DFT results

Cl2·2H2O in Cm / r2SCAN+D4 / net magnetic moment μ 0.00 Bohr magnetons per atom
LiNbN2 in C2/c / r2SCAN+rVV10 / cell volume per atom 10.1 Å3/atom
dibarium ferrite (Ba2Fe2O5) in No. 187 / DFT (r2SCAN) / largest atomic magnetic moment 3.79 Bohr magnetons / saturation magnetization 0.00 T / energy gain of the FM state over the most stable alternative spin configuration -331 meV per magnetic atom; vs experiment: BaFeO2.5 (monoclinic vacancy-ordered perovskite, P21/c): ordered moment = 4.2 μB (for Fe, 300 K, neutron powder diffraction)
Gd2Th5O13 in No. 1 / r2SCAN, quasi-harmonic to first order / average linear CTE at 300 K (r2SCAN) 8.5 ppm/K / r2SCAN average linear TEC in the range 300–1000 K 9.4 ppm/K / r2SCAN Grüneisen parameter γ at 300 K 1.89
K2HgGeS4 in No. 121 / HSEsol / calculated minimum direct band gap 3.33 eV / calculated E_g (with SOC) 3.28 eV / volumetric mass density 4.13 g/cm^3 / decomposition energy ΔE_d (compound minus competing phases) 11 meV/atom
RhSn4 in No. 123 / DFT (r2SCAN) / volumetric mass density 7.95 g/cm^3 / decomposition energy ΔE_d (compound minus competing phases) 85 meV/atom / cohesion energy 3.86 eV per atom / density of states at the Fermi level 0.38 per eV per atom
CsI2Br in Pnma / r2SCAN+rVV10 / shear modulus μ 6 GPa / Young's modulus of elasticity 16 GPa
NOCl3 in No. 11 / r2SCAN+D4 / heat of formation -0.09 eV per atom